According to DFT-PBEsol, NbCo$_{4}$Ge$_{3}$ (I4/mmm) has a mean density of states in a window of roughly ±0.2 eV centred on E$_{F}$ of 0.745 states/eV per atom, an electron spin polarization in an energy window around E$_{F}$ of 5.68 %, a G$_{Hill}$ of 47.67 GPa, a polycrystalline Young's modulus (Hill) of 132.7 GPa, an elastic tensor component C$_{11}$ of 268.9 GPa and an elastic tensor component C$_{12}$ of 157.1 GPa.
At the DFT-r2SCAN level, ordered InGa$_{0.5}$Al$_{0.5}$O$_{3}$ (Cm) (under biaxial strain of +1% in the (010) plane) shows a distance from oxygen to the furthest atom in its first coordination sphere of 2.183 Å and an ε$_{zz}$ (z normal to the (010) plane) of -0.583 %.
At the PET-OMAD-S (machine-learned potential) level, PbN3I (P21/m) shows a wavenumber of the lowest-lying optical phonon at the Brillouin zone centre (negative if imaginary) of 16.72 cm-1.
According to DFT-PBEsol, a free-standing 2D crystal of AmOBr (in-plane ε$_{xx}$ = ε$_{yy}$ = +2.25%) (remark: without LO-TO splitting) has an ω$_{max}$(Γ) of 447 cm-1.
According to PBEsol+DMFT, Ti$_{3}$TaTl$_{2}$C$_{2}$ (P3m1) has a computed VBM–CBM gap of 0.00 eV.
According to vdW-DF-cx, fcc Ar (Fm-3m) (at 1.5 GPa) has a mean atomic volume of 32.3 Å3/atom.
According to DFT-PBEsol, Mg$_{2}$Rh$_{2}$Ga$_{3}$ (C2/m) has a mean atomic volume of 16.5 Å3/atom.
According to PET-OMAD-S (machine-learned potential), Nb$_{7}$Ni$_{6}$ μ phase (+2% strain applied along the [1$\bar{1}$00] axis) has an E$_{strained}$ − E$_{unstrained}$ of 3.086 meV/atom and a uniaxial tensile stress (negative in compression) of 3.537 GPa.
According to DFT-r2SCAN, Ba$_{3}$Sn$_{5}$ (Cmcm) (under biaxial strain of +2% in the (001) plane) has an a-axis lattice constant of 11.33 Å, a lattice parameter b of 9.310 Å, a cell parameter along the c axis of 11.11 Å, a density ρ of 5.697 g/cm3, an avg. NN distance r$_{NN}$ of 3.226 Å and a minimum first-shell coordination distance d$_{min}$ of Ba of 3.488 Å. When Ba3Sn5 (Cmcm) is measured, a = 10.995, b = 8.987, c = 11.176 Å (diffraction, on the paper's own axes).
According to DFT-r2SCAN, Ga$_{5}$Al$_{2}$P$_{4}$Sb$_{3}$ (R3m) (under biaxial strain of +2.4% in the (10$\bar{1}$0) plane) has an a-axis lattice constant of 4.054 Å, a cell parameter along the c axis of 71.83 Å, a density ρ of 4.268 g/cm3, an avg. NN distance r$_{NN}$ of 2.461 Å, a minimum first-shell coordination distance d$_{min}$ of Sb of 2.589 Å and a distance from antimony to the furthest atom in its first coordination sphere of 2.712 Å.
According to DFT-r2SCAN, rock-salt LaSb (Fm-3m) has a mean density of states in a window of roughly ±0.2 eV centred on E$_{F}$ of 0.075 states/eV per atom and a structural energy difference relative to the P4/mmm form of -331.3 meV/atom.
According to r²SCAN+SOC, Nb$_{5}$IrGa$_{2}$ (I4/mmm) has a mean density of states in a window of roughly ±0.2 eV centred on E$_{F}$ of 0.877 states/eV per atom.
At the HSE06+D3(BJ) level, TiVSn$_{2}$S$_{8}$ (P$\bar{3}$m1) (under biaxial strain of -3.6% in the (0001) plane) shows a total magnetic moment per atom of 0.08 μ_B/atom.
At the DFT-r2SCAN level, Ta$_{2}$RuPt (Cmmm) (+0.8% strain applied along the [001] axis) shows a mean atomic volume of 16.1 Å3/atom.
At the DFT-r2SCAN level, Nb$_{2}$MnFeIr$_{2}$Al$_{2}$ (P$\bar{4}$m2) (under biaxial strain of +0.75% in the (001) plane) shows a total magnetic moment per atom of 0.65 μ_B/atom.
At the DFT-HSE06 level, La$_{6}$P$_{2}$SbAs$_{3}$ (Cm) (keeping the Y$_{6}$P$_{2}$SbAs$_{3}$ lattice) shows a mean density of states in a window of roughly ±0.4 eV centred on E$_{F}$ of 0.137 states/eV per atom.
According to DFT-r2SCAN, Ni$_{5}$GaP (P4/mmm) (+2% biaxial strain in (100), no Poisson relaxation) has an avg. NN distance r$_{NN}$ of 2.327 Å, a minimum first-shell coordination distance d$_{min}$ of Ni of 2.228 Å and a distance from nickel to the furthest atom in its first coordination sphere of 2.575 Å.
According to PBEsol+SOC, YFeB (P4/nmm) (under biaxial strain of +1% in the (001) plane) has a mean density of states in a window of roughly ±0.2 eV centred on E$_{F}$ of 1.034 states/eV per atom, a highest spin moment of any atom of 0.640 Bohr magnetons and a maximum absolute m$_{orb}$ over all atomic sites of 0.020 Bohr magnetons.
At the rev-vdW-DF2 level, SbGa$_{3}$Se$_{6}$ (P2$_{1}$/m) shows an E$_{f}$ of -0.40 eV atom⁻¹.
At the DFT-PBEsol level, Lu2TeS (R3m) shows a wavenumber of the lowest-lying optical phonon at the Brillouin zone centre (negative if imaginary) of 104.9 cm-1.
According to DFT-PBEsol, a sheet of TaS2 (remark: without LO-TO splitting) has an ω$_{max}$(Γ) of 375 cm-1.
According to evGW@r²SCAN, C$_{3}$H$_{12}$InN (R3m) (at 3 GPa) has a computed VBM–CBM gap of 7.84 eV.
At the DFT-r2SCAN level, Li$_{2}$Ge$_{2}$Se$_{3}$ (C2/m) shows a mean atomic volume of 23.4 Å3/atom.
According to vdW-DF-cx, YCoAlGa (Cmc2$_{1}$) has a mean atomic volume of 17.1 Å3/atom.